First-principles data

Crystal & Symmetry & Case & Functional & Remark & Result & expt. \\
\hline
AlGaInO$_{6}$Sc & R3 & +1% uniaxial strain along [0001] & DFT-PBEsol & - & cell parameter a 5.156 angstrom; unit-cell parameter c 13.89 angstrom; ρ 5.492 g cm⁻³; mean nearest-neighbour distance 1.968 angstrom; minimum first-shell coordination distance d$_{min}$ of Ga 1.966 angstrom; maximum first-shell bond length around gallium 2.120 angstrom & - \\
corundum-type O$_{3}$V$_{2}$ & - & -1% uniaxial strain along [1-100] & PET-OMat-S (machine-learned potential) & - & cell volume per atom 11 Å3/atom & unstrained O3V2 (R-3c): volume = 9.86 Å³/atom (diffraction) \\
Ag & - & - & DFT-PBE & - & cell volume per atom 18 Å3/atom & volume = 17.06 Å³/atom (diffraction) \\
ordered Ga$_{0.5}$Al$_{0.5}$P$_{0.75}$As$_{0.25}$ & Cm & +1% uniaxial strain along [001] & GFN1-xTB (tight binding) & - & cell volume per atom 22 Å3/atom & - \\
rutile O$_{2}$Sn & P4$_{2}$/mnm & +3% biaxial strain in the (001) plane, other dimensions held & HSE06@PBE & - & computed band-gap energy 2.4 eV & unstrained O2Sn (rutile, P42/mnm): band gap = 3.5 eV \\
ordered TiTa$_{0.5}$Nb$_{0.5}$Ru$_{2}$ & P4/mmm & +1% uniaxial strain along [110] & PET-OMAD-S (machine-learned potential) & - & total energy per atom referenced to zero strain 0.617 meV per atom; σ$_{uniaxial}$ (tensile > 0) 1.374 GPa & - \\
ordered LiTa$_{0.5}$Nb$_{0.5}$O$_{3}$ & Amm2 & - & DFT-PBEsol & without LO-TO splitting & highest-frequency Γ mode without LO–TO splitting 879 cm-1 & - \\
MoN$_{3}$W$_{2}$ & I4/mmm & at 6 GPa & DFT (LDA) & - & density of electronic states g(E) within roughly 0.2 eV on either side of the Fermi level 0.301 states/eV per atom & - \\
Hf2ZrSnO8 & Pm & - & SevenNet-l3i5 (machine-learned potential) & - & lowest Γ-point phonon frequency excluding acoustic modes (imaginary reported as negative) 59.97 cm-1 & - \\
BaMn$_{2}$O$_{9}$Ti$_{2}$ & Pmmn & - & PBE+U & - & cell volume per atom 12 Å3/atom & - \\
CoNbO4 & C2/m & - & DFT (r2SCAN) & - & computed E$_{g}$ sampled on the k-grid (possibly larger than the full-zone gap, set to 0 when less than 0.1 eV) 1.06 eV & - \\
BaGaLaO$_{4}$ & I4mm & - & MACE-MPA-0+D3(BJ) (machine-learned potential) & - & C$_{44}$ 52.89 GPa; VRH Poisson's ratio 0.306; longitudinal sound speed in the polycrystalline material 5.548 km s⁻¹; transverse acoustic velocity v$_{T}$ in polycrystalline form 2.935 km s⁻¹; θ$_{D}$ from the mean sound velocity 403.0 K & - \\